First-principles data

## MoTe2, ultrathin sheet, bilayer, one layer rotated by 180°, Te directly above Mo
rev-vdW-DF2 results
remark: doubtful
interlayer binding energy Eb of the two sheets: 0.343 J/m2

## CoPdNi2Ge2Si2 [Pm], 1 + 1 superlattice
DFT (PBEsol) results
volume per atom: 13 A^3/atom

## CsSnBrICl [No. 123], periodic 1/1 multilayer
PW91+SOC results
remark: doubtful: it includes the strain energy of another functional's geometry
ΔEf: -1.2 eV atom⁻¹

## Hf2ZrCB2 [No. 156]
PET-OMat-S (machine-learned potential) results
elastic tensor component C44: 129.4 GPa
max. Γ phonon freq. (computed cell): 561.0 cm-1

## Si3H, ultrathin sheet
DFT-LDA results
CBM depth below vacuum: 3.9 eV

## AlN
PET-OMat-S (machine-learned potential) results
volume per atom: 11 A^3/atom
experiment: volume = 10.43 Å³/atom (diffraction)

## chalcopyrite CuGaS2 [I-42d]
DFT (PBEsol) results
hole effective mass mh* harmonically averaged over directions: 0.281 m0
experiment: hole mass = 0.69 m_e (chalcopyrite)

## Ni4GaGeAl2 [P4/mmm], 1 + 1 superlattice
WC results
calculated band gap Eg: 0.0 eV

## Al2B2N2AsP [No. 187], periodic 2/2 multilayer
PBE+D3(BJ) results
ΔEf: -0.3 eV atom⁻¹

## Au2CuIn [No. 47]
MACE-MPA-0 (machine-learned potential) results
incompressibility: 105 GPa

## LaCoNiGe2 [No. 123], periodic 2/2 multilayer
DFT (PBE) results
mass density: 7.615 g/cc
nearest-neighbor distance averaged over all atoms: 2.553 Å
average distance between Ni and its 4 nearest neighbours: 2.386 Å
average distance between Co and its 4 nearest neighbours: 2.370 Å

## InS, ultrathin sheet, bilayer, parallel stacking, S over S
vdW-DF-cx results
IP: 6.1 eV

## MgSnSe2 [No. 6]
SevenNet-l3i5 (machine-learned potential) results
ΔEf: -0.7 eV atom⁻¹

## Li2SrTa2O7 [I4/mmm]
revPBE results
effective mass of electrons: 0.42 m0

## HfTiZr2N4 [No. 25], periodic 2/2 multilayer
DFT (PBE) results
volume per atom: 11 A^3/atom

## Pt4S3Se4Te [No. 156]
PBE+D3(BJ) results
volume per atom: 20 A^3/atom

## TiVO4 [No. 65], periodic 1/1 multilayer
DFT (PBEsol) results
ΔEf: -2.8 eV atom⁻¹

## Ga2TeSe, sheet, two layers, turned 180°, Te over Ga
PBE+D3(BJ) results
calculated smallest direct gap: 0.958 eV

## Ta2SiS2, ultrathin sheet, bilayer, parallel stacking, S over Ta
PBE+D3(BJ) results
remark: doubtful: the k-mesh, or the interpolation on it, may be too coarse
density of electronic states g(E) within roughly 0.2 eV on either side of the Fermi level: 0.334 states/eV per atom

## Mg3Zn3SSe5 [No. 8], periodic 1/1 multilayer
HSE06@PBE results
calculated band gap Eg: 2.7 eV

## CoBr2, ultrathin sheet
rev-vdW-DF2 results
maximum atom-resolved spin moment: 2.424 Bohr magnetons

## CoNiSi4 [No. 123], periodic 1/1 multilayer
DFT (PBE) results
density of electronic states g(E) within roughly 0.4 eV on either side of the Fermi level: 0.199 states/eV per atom

## Heusler Co2MnSb
DFT (PBEsol) results
density of electronic states g(E) within roughly 0.4 eV on either side of the Fermi level: 0.485 states/eV per atom
spin polarization ratio near the Fermi energy: 2.86 %
maximum atom-resolved spin moment: 3.423 Bohr magnetons

## PbSe, ultrathin sheet, bilayer, 180° twist, Pb above a hollow site
DFT-LDA results
calculated smallest direct gap: 0.820 eV

## CuIr [P4/mmm], 1 + 1 superlattice
DFT (PBE) results
elastic-constant Debye temperature TD: 301.1 K

## Sb2SeTe2, ultrathin sheet, bilayer, one layer rotated by 180°, Se directly above Sb
PBE+D3(BJ) results
remark: doubtful
CBM depth below vacuum: 4.0 eV

## CdCl2, ultrathin sheet, bilayer, parallel stacking, Cl over Cd
DFT-LDA results
IP: 8.0 eV

## M'-YTaO4 [P2/c]
HSE06@PBE results
calculated band gap Eg: 5.9 eV
experiment: optical gap = 5.1 eV (at an unstated temperature, from absorption and luminescence, on a powder)

## BaAgBi [No. 194]
optB88-vdW results
ΔEf: -0.7 eV atom⁻¹

## InSe, ultrathin sheet, bilayer, parallel stacking, Se over Se
PBEsol+D3(BJ) results
IP: 5.6 eV

## CsTaS3 [No. 186]
DFT (PBEsol) results
remark: doubtful: the gap is so narrow that the bands may be inverted
hole effective mass mh* harmonically averaged over directions: 1.117 m0

## Al4PAs2Sb [No. 38]
DFT (PBE) results
volume per atom: 24 A^3/atom